Compound & Space group & System & lab value & Theory & Remark & Result \\
\hline
TiV3O8 & Cmmm & - & - & HSE03 & - & largest atomic spin magnetic moment 0.823 μ_B \\
Co$_{3}$Zn$_{3}$As$_{2}$ & Pmm2, orthorhombic & - & - & PBEsol & - & cell volume per atom 13.5 Å^3/atom \\
MgZnO2 & Cm & Cm order & - & PBE & - & crystal density 4.117 g/cm^3; mean NN distance 1.988 Å \\
ordered Sn$_{0.25}$Si$_{0.75}$O$_{2}$ & C2, monoclinic & uniaxial strain ∥ [001]: +1% & - & HSE06@PBE & - & theoretical minimum direct energy gap 5.504 eV \\
VHfTaC3 & P-3m1 & -1.6% uniaxial strain along [0001] & - & rVV10 & - & mean density of states in a window of roughly ±0.4 eV centred on E$_{F}$ 0.336 states/eV per atom \\
berndtite (tin(IV) sulfide) & P-3m1, trigonal & +1.8% [1-100]/[0001] shear strain & unstrained SnS2 (P-3m1): highest zone-centre phonon = 339 cm⁻¹ (single crystal, room-temperature far-infrared reflectivity) & vdW-DF-cx & without LO-TO splitting & highest optical phonon frequency at Γ 329 1/cm \\
Ba$_{3}$SrTa$_{2}$O$_{9}$ & P6$_{3}$/mmc, hexagonal & - & - & r2SCAN & doubtful & effective mass of electrons 1.41 mₑ \\
cupric fluoride & - & atomically thin sheet & - & MS2 & - & E$_{vac}$ − E$_{CBM}$ 5.75 eV \\
Sn3GeS8 & - & sheet, +2% uniaxial strain along a shortest lattice vector & - & r2SCAN & - & effective mass of electrons 0.41 mₑ \\
Co$_{3}$Ni$_{5}$Si$_{8}$ & Pm, monoclinic & uniaxial strain ∥ [001]: +2% & - & RPBE & - & mean density of states in a window of roughly ±0.4 eV centred on E$_{F}$ 0.348 states/eV per atom \\
CuCrTiS$_{4}$ & Imma, orthorhombic & (100) in-plane biaxial strain of -0.5% & - & LDA & - & magnetic moment per atom 0.42 μB per atom \\
ordered Ge$_{0.8125}$Si$_{0.1875}$ & Cm, monoclinic & uniaxial strain ∥ [010]: -1.5% & - & PET-OMAD-S (machine-learned potential) & - & cell volume per atom 22.0 Å^3/atom \\
Si$_{4}$C$_{3}$Ge & Cm, monoclinic & uniaxial strain ∥ [001]: +2% & - & PBEsol & - & cell volume per atom 12.6 Å^3/atom \\
Y2BiTaO7 & Imma & - & - & BLYP & - & theoretical minimum direct energy gap 2.274 eV \\
NbWSi4 & C2/m & -2% biaxial strain in the (001) plane & - & r2SCAN & - & longest Si–X distance (X = first-shell neighbor) 2.708 Å; out-of-plane strain ε$_{⊥}$ for the (001) orientation 1.387 % \\
BeCrN$_{2}$ & P6$_{3}$/mmc, hexagonal & - & - & MACE-MPA-0 (machine-learned potential) & without LO-TO splitting & highest optical phonon frequency at Γ 716 1/cm \\